First-principles data

[HSE] PdGaAl [F-43m]: density of states within about 0.2 eV of the Fermi level = 0.315 states/eV per atom, mean Fermi velocity = 13.11 10⁵ m/s, shear modulus (Hill average) = 26.85 GPa, Young's modulus (Hill average) = 74.73 GPa, elastic constant C11 = 142.7 GPa, elastic constant C12 = 101.3 GPa
[HSE] ordered Sn0.5Ge1.5C [Cm], external pressure of 2 GPa: density of states within about 0.2 eV of the Fermi level = 0.251 states/eV per atom
[GGA-PBEsol] calcium gold copper germanide CaAuCuGe2 [I-4m2]: density of states within about 0.2 eV of the Fermi level = 0.308 states/eV per atom, shear modulus (Hill average) = 22.51 GPa, Young's modulus (Hill average) = 62.10 GPa, elastic constant C11 = 138.4 GPa, elastic constant C12 = 31.47 GPa, elastic constant C13 = 75.25 GPa
[LDA] PdNi2InSb [P3m1]: density of states within about 0.2 eV of the Fermi level = 0.512 states/eV per atom
[rMS-RPBEl] calcium palladium arsenide CaPdAs [P-6m2]: density of states within about 0.2 eV of the Fermi level = 0.432 states/eV per atom, mean Fermi velocity = 6.667 10⁵ m/s
[r²SCAN] V-Zn-Pt compound V2Zn5Pt [C222]: density of states within about 0.2 eV of the Fermi level = 0.577 states/eV per atom, spin polarisation near the Fermi level = 43.54 %, largest spin moment on one atom = 2.022 μB
[r²SCAN] As2LaSb2Sr [Amm2] (remark: doubtful): density of states within about 0.2 eV of the Fermi level = 0.275 states/eV per atom
[HSE] orthorhombic Cu3Ge, (001) in-plane biaxial strain of -0.75%: density of states within about 0.2 eV of the Fermi level = 0.212 states/eV per atom, energy relative to the unstrained cell = 0.802 meV/atom, mean in-plane stress, positive in tension = -1.436 GPa
[HSE] Zr5Zn [P4/mmm]: density of states within about 0.2 eV of the Fermi level = 1.012 states/eV per atom, shear modulus (Hill average) = 41.96 GPa, Young's modulus (Hill average) = 109.6 GPa, elastic constant C11 = 149.9 GPa, elastic constant C12 = 53.37 GPa, elastic constant C13 = 80.63 GPa
[vdW-DF-cx] cobalt iridium fluoride CoIrF6 [R-3], external pressure of 3 GPa: density of states within about 0.2 eV of the Fermi level = 0.857 states/eV per atom, spin polarisation near the Fermi level = -60.71 %, largest spin moment on one atom = 2.775 μB
[LDA] rock-salt CTa: density of states within about 0.2 eV of the Fermi level = 0.318 states/eV per atom, mean Fermi velocity = 9.382 10⁵ m/s, Drude plasma energy (mean over directions) = 8.162 eV, resistivity times mean free path, ρλ (mean over directions) = 7.031 10⁻¹⁶ Ω m² [lab value: plasma energy = 7.9 eV (fit to optical phase data)]
[r2SCAN+rVV10] Zr2TiTe6 [C2/m]: density of states within about 0.2 eV of the Fermi level = 0.288 states/eV per atom
[HSE] lanthanum scandium sulfide LaScS2 [R3m]: density of states within about 0.2 eV of the Fermi level = 0.225 states/eV per atom
[vdW-DF3-opt1] Ti-Rh compound TiRh7 [Fm-3m]: density of states within about 0.2 eV of the Fermi level = 0.873 states/eV per atom, shear modulus (Hill average) = 158.8 GPa, Young's modulus (Hill average) = 398.7 GPa, elastic constant C11 = 424.6 GPa, elastic constant C12 = 195.7 GPa, elastic constant C44 = 197.7 GPa
[GGA-PBEsol] V-Au compound VAu [P4/nmm], at the lattice parameters of TiAu: density of states within about 0.2 eV of the Fermi level = 1.077 states/eV per atom, mean Fermi velocity = 2.441 10⁵ m/s, spin polarisation near the Fermi level = 14.19 %, largest spin moment on one atom = 0.584 μB
[r²SCAN] L12 InPt3 [Pm-3m]: density of states within about 0.2 eV of the Fermi level = 0.716 states/eV per atom, mean Fermi velocity = 4.212 10⁵ m/s, Drude plasma energy (mean over directions) = 5.013 eV, resistivity times mean free path, ρλ (mean over directions) = 9.661 10⁻¹⁶ Ω m²
[GGA-PBEsol] PdCu4As [F-43m]: density of states within about 0.2 eV of the Fermi level = 0.424 states/eV per atom
[mBEEF] Cu-In-Sn compound CuInSn [P63mc], at the lattice parameters of AuInSn: density of states within about 0.2 eV of the Fermi level = 0.462 states/eV per atom
[mBEEF] ScYIr4 [F-43m]: density of states within about 0.2 eV of the Fermi level = 0.677 states/eV per atom
[r²SCAN] Pb-Ag-Bi compound PbAgBi [P63mc], at the lattice parameters of CdAgBi: density of states within about 0.2 eV of the Fermi level = 0.319 states/eV per atom
[GGA-PBEsol] NbRu2Cu [Fm-3m]: density of states within about 0.2 eV of the Fermi level = 1.136 states/eV per atom, mean Fermi velocity = 3.330 10⁵ m/s, shear modulus (Hill average) = 67.50 GPa, Young's modulus (Hill average) = 185.7 GPa, elastic constant C11 = 283.1 GPa, elastic constant C12 = 232.5 GPa
[GGA-PBEsol] cubic Laves phase LaMg2: density of states within about 0.2 eV of the Fermi level = 0.951 states/eV per atom
[HSE] La2AgGa3 [P3m1]: density of states within about 0.2 eV of the Fermi level = 0.163 states/eV per atom
[r²SCAN] titanium molybdenum copper germanide TiMoCu2Ge4 [P4mm]: density of states within about 0.2 eV of the Fermi level = 0.288 states/eV per atom
[BEEF-vdW] hafnium vanadium carbide Hf3VC4 [I4/mmm]: density of states within about 0.2 eV of the Fermi level = 0.369 states/eV per atom
[WC] Lu-Cu-Au compound LuCu4Au [F-43m]: density of states within about 0.2 eV of the Fermi level = 0.551 states/eV per atom
[LDA] niobium titanium selenide NbTi2Se6 [R-3]: density of states within about 0.2 eV of the Fermi level = 0.519 states/eV per atom
[AM05] W-Pt-Al compound WPt2Al [P4/mmm]: density of states within about 0.2 eV of the Fermi level = 0.660 states/eV per atom, mean Fermi velocity = 4.359 10⁵ m/s
[r2SCAN+rVV10] tin telluride SnTe [Pnma], (100) in-plane biaxial strain of -3%: density of states within about 0.2 eV of the Fermi level = 0.061 states/eV per atom, energy relative to the unstrained cell = 13.96 meV/atom, mean in-plane stress, positive in tension = -2.357 GPa
[HSE] Y-Pd compound YPd [Cmcm], +2.4% strain applied along the [010] axis: density of states within about 0.2 eV of the Fermi level = 0.573 states/eV per atom, mean Fermi velocity = 5.391 10⁵ m/s, uniaxial stress, positive in tension = 1.686 GPa
[r²SCAN] Ca-Rh-Al compound CaRhAl [P-62m]: density of states within about 0.2 eV of the Fermi level = 0.425 states/eV per atom
[LDA] vanadium tungsten carbide V5WC3 [P3m1], at the lattice parameters of Nb5WC3 (remark: doubtful: a control may not isolate what it is meant to, or may not be quite as described): density of states within about 0.2 eV of the Fermi level = 0.787 states/eV per atom